Mg2S3TeZn2 [Cm], substitutional Al impurity at the Mg site (next to 2 S and 2 Te), 25% Al-doped / HSE06 / computed largest gap near E_F 2.452 eV / computed gap between the highest occupied and lowest unoccupied levels 0.000 eV
high-temperature tetragonal NbO5P, substitutional Ta impurity at the Nb site, 1 of 4 replaced / HSE06 / computed largest gap near E_F 4.864 eV / computed gap between the highest occupied and lowest unoccupied levels 4.864 eV
stannite-type Cu2GeS4Zn, substitutional Ga impurity at the Ge site, 1 of 5 replaced / BEEF-vdW / computed largest gap near E_F 0.466 eV / computed gap between the highest occupied and lowest unoccupied levels 0.000 eV [experimental value: undoped Cu2GeS4Zn (stannite, I-42m): band gap = 2.25 eV (300 K, direct)]
Al5As4In2P3 [R3m] / rev-vdW-DF2 / computed largest gap near E_F 1.323 eV / computed gap between the highest occupied and lowest unoccupied levels 1.323 eV
Hf2O8TiZr [P-42m], substitutional vanadium impurity at the Ti site, 1 of 4 replaced / HISS / computed largest gap near E_F 4.060 eV / computed gap between the highest occupied and lowest unoccupied levels 4.060 eV / M_tot per cell 1 μ_B / maximum local spin moment 0.835 μ_B
Cd5ZnSTe5 [Pmm2], neutral Cd vacancy (site 3 of 5), 24-atom cell / DD-PBE0+SOC / computed largest gap near E_F 1.254 eV / computed gap between the highest occupied and lowest unoccupied levels 1.254 eV
tetragonal PtS / rev-vdW-DF2 / computed largest gap near E_F 0.389 eV / computed gap between the highest occupied and lowest unoccupied levels 0.389 eV [experimental value: optical gap = 0.8 eV (tetragonal, B17, polycrystal)]
BeAs2 [P21/c] / evGW0@r2SCAN / computed largest gap near E_F 1.329 eV / computed gap between the highest occupied and lowest unoccupied levels 1.329 eV
LiNbO6Sc2 [R3], substitutional Mo impurity at the Nb site, 1 of 4 replaced / HISS (remark: doubtful) / computed largest gap near E_F 2.764 eV
O7P2Zr [Pnnm], substitutional Si impurity at the P site, 1 of 8 replaced / DD-r2SCANH / computed largest gap near E_F 4.664 eV / computed gap between the highest occupied and lowest unoccupied levels 3.872 eV / M_tot per cell 1 μ_B / maximum local spin moment 0.435 μ_B
InNa3O8P2 [C2/m], neutral missing Na atom (6-fold site), 42 atoms per supercell / HSE06 / computed largest gap near E_F 5.110 eV / computed gap between the highest occupied and lowest unoccupied levels 0.000 eV / M_tot per cell 1 μ_B / maximum local spin moment 0.112 μ_B
scheelite GeO4Zr, substitutional Se impurity at the Ge site, 1 of 4 replaced / HSE06 / computed largest gap near E_F 4.122 eV / computed gap between the highest occupied and lowest unoccupied levels 4.122 eV
Mg2MnI6, neutral Mg vacancy in a sheet, 36-atom cell / PBEsol / computed largest gap near E_F 1.050 eV / computed gap between the highest occupied and lowest unoccupied levels 0.000 eV
Sn3PtS4Se4 [Pm] / HSE06+D3(BJ) / computed largest gap near E_F 1.350 eV / computed gap between the highest occupied and lowest unoccupied levels 1.350 eV
K2PbSeTe [P-1] / PBEsol (remark: doubtful: it relaxed to a cell whose proportions differ from the given one's by over 8%) / computed largest gap near E_F 1.113 eV / computed gap between the highest occupied and lowest unoccupied levels 1.113 eV
Cl2I2MgRb2 [I4/mmm], substitutional S impurity at the I site, 1 of 10 replaced / r2SCAN+D3(BJ) / computed largest gap near E_F 3.835 eV / computed gap between the highest occupied and lowest unoccupied levels 0.000 eV
BrCl3W [C2/m], substitutional I impurity at the Cl site (2-fold site), 4.17% I-doped / vdW-DF-C09 / computed largest gap near E_F 0.841 eV / computed gap between the highest occupied and lowest unoccupied levels 0.039 eV
Ga2Si2O7 [C2/m], In substituting for Ga, 1 in 8 / DD-r2SCANH / computed largest gap near E_F 7.289 eV / computed gap between the highest occupied and lowest unoccupied levels 7.289 eV
ilmenite-type LiNbO3 [R-3], Ni substituting for Li, 1 in 8 / LDA+U / computed largest gap near E_F 2.952 eV / computed gap between the highest occupied and lowest unoccupied levels 0.000 eV [experimental value: undoped LiNbO3 (R3c): optical gap = 3.79 eV]
Cl6HgRbTl [P312] / HSE06 / computed largest gap near E_F 3.269 eV / computed gap between the highest occupied and lowest unoccupied levels 3.269 eV
CuAlTe2 [I-42d] / r2SCANh / computed largest gap near E_F 2.339 eV / computed gap between the highest occupied and lowest unoccupied levels 2.339 eV [experimental value: band gap = 2.06 eV (chalcopyrite, 300 K)]
LiN2V [I-42d] / HSE06 / computed largest gap near E_F 2.319 eV / computed gap between the highest occupied and lowest unoccupied levels 2.319 eV
Ga2Al3N2P3 [P1], neutral Ga vacancy (next to 3 N and 1 P), 30-atom cell / HISS (remark: doubtful: the moment doesn't fit the electron count, so bands are partly filled on this k-mesh) / computed largest gap near E_F 1.136 eV / computed gap between the highest occupied and lowest unoccupied levels 0.000 eV / M_tot per cell 2 μ_B / maximum local spin moment 0.475 μ_B
CaO8P2Sr2 [R-3m], substitutional Ge impurity at the P site, 1 of 8 replaced / HSE06 / computed largest gap near E_F 6.572 eV / computed gap between the highest occupied and lowest unoccupied levels 0.510 eV / M_tot per cell 1 μ_B / maximum local spin moment 0.589 μ_B
cubic In2O3 / RS-DDH / computed largest gap near E_F 3.144 eV / computed gap between the highest occupied and lowest unoccupied levels 3.144 eV [experimental value: band gap = 2.7 eV (300 K, indirect)]
CaMgO8S2 [P-3m1], substitutional Au impurity at the Mg site, 1 of 6 replaced / HSE06 / computed largest gap near E_F 3.790 eV / computed gap between the highest occupied and lowest unoccupied levels 1.738 eV / M_tot per cell 1 μ_B / maximum local spin moment 0.680 μ_B
PtTe2, substitutional Ti impurity at the Pt site in a sheet, 1 of 12 replaced / HISS / computed largest gap near E_F 1.047 eV / computed gap between the highest occupied and lowest unoccupied levels 1.047 eV
As2Ga3P [C222_1], neutral antisite As on the Ga sublattice (next to 2 As and 2 P), 24 atoms per supercell / HISS / computed largest gap near E_F 0.219 eV / computed gap between the highest occupied and lowest unoccupied levels 0.167 eV
Ba2CaO6Pd3 [Fmmm], substitutional Bi impurity at the Pd site (site 2 of 2), 1 of 6 replaced / r2SCAN / computed largest gap near E_F 0.428 eV / computed gap between the highest occupied and lowest unoccupied levels 0.232 eV
Lu2O2S [P-3m1] / DD-PBE0+SOC / computed largest gap near E_F 4.453 eV / computed gap between the highest occupied and lowest unoccupied levels 4.453 eV [experimental value: band gap = 4.48 eV (powder, diffuse reflectance)]
Ga3In2P3Sb2 [Cm], neutral antisite P on the Sb sublattice (next to 3 Ga and 1 In), 30 atoms per supercell / M05 (remark: doubtful) / computed largest gap near E_F 0.594 eV / computed gap between the highest occupied and lowest unoccupied levels 0.594 eV
Ba2AlNbO6 [P4/mmm] / r2SCAN / computed largest gap near E_F 0.704 eV / computed gap between the highest occupied and lowest unoccupied levels 0.704 eV